W₂ReS₅Se (space group Cm) by rev-vdW-DF2 → density of electronic states g(E) within roughly 0.2 eV on either side of the Fermi level 0.457 states/eV per atom
U3Si (space group I4/mcm) by HSE03 → calculated band-gap energy 0.0 eV [experiment: band gap 0 eV (metallic, no gap)]
Ta2O5 (space group Pmmn), Al substituting for Ta, 25% Al by HSE06 → calculated widest DOS gap near the Fermi level EF 1.070 eV, calculated E_gap (HOMO-LUMO) 0.000 eV, total spin moment per cell 2 μB, maximum spin magnetic moment on a single atom 0.939 μB [experiment: undoped Ta2O5 (phase not stated): band gap 3.9 eV]
Nb₄W₃ (space group R-3m), Mo at the Nb position (next to 5 Nb and 3 W), 1-in-16 replacement by r2SCAN → density of electronic states g(E) within roughly 0.4 eV on either side of the Fermi level 0.761 states/eV per atom
Cd2Hg2SSe3 (space group Pm), Te substituting for Se (site 1 of 3), 1 in 12 by SCAN+rVV10 (remark: doubtful: it includes the strain energy of another functional's geometry) → substitution energy 0.3 eV
Hf₅ZrCO₂ (space group Cm) by SevenNet-0 (machine-learned potential) → bulk modulus 165 GPa
Hf₄NO (space group P-1) by HSE06 → density of electronic states g(E) within roughly 0.4 eV on either side of the Fermi level 0.331 states/eV per atom
ScFe4Ga (space group F-43m), neutral Fe vacancy, 24-atom cell by r2SCAN → density of electronic states g(E) within roughly 0.4 eV on either side of the Fermi level 0.743 states/eV per atom, near-EF spin polarization -35.82 %, total spin moment per cell 34.47 μB, maximum spin magnetic moment on a single atom 2.711 μB
Cd2Zn5Te7 (space group P1), Al substituting for Zn (site 2 of 5), 1 in 10 by PET-OMat-S (machine-learned potential) → substitution energy 0.5 eV
V₂TiMoS₈ (space group Pmm2), Cd at the vanadium position (site 2 of 2), 1-in-4 replacement by HSE06+D3(BJ) → substitution energy 5.5 eV
brownmillerite Sr₂In₂O₅ by r2SCAN → a 15.89 angstrom, lattice parameter b 6.079 angstrom, lattice parameter c 5.847 angstrom [experiment: a = 15.84, b = 6.049, c = 5.81 Å (diffraction, on the paper's own axes)]
LaYInGa (space group P4mm) by LDA → density of electronic states g(E) within roughly 0.2 eV on either side of the Fermi level 0.618 states/eV per atom, average Fermi velocity 3.564 10⁵ m/s
Pd₅InGe (space group P4/mmm), Au at the Pd position (12-fold site), 1-in-20 replacement by r2SCAN → substitution energy 0.1 eV
Cd₇SSe₂Te₄ (space group Cm), neutral vacant Cd site (site 3 of 7), supercell size: 28 atoms by r2SCAN → average outward displacement of the defect's nearest neighbors -0.201 angstrom, largest displacement of a host atom 0.390 angstrom
KTaN₂ (space group I-42d), neutral interstitial O atom, 32-atom simulation cell, with respect to the elemental phases by PBEsol → defect formation energy -0.7 eV
YSc₄AlN₆ (space group Cm), S at the N position (next to 1 Al, 3 Sc and 2 Y), 1-in-12 replacement by MS0 → calculated widest DOS gap near the Fermi level EF 0.749 eV, calculated E_gap (HOMO-LUMO) 0.000 eV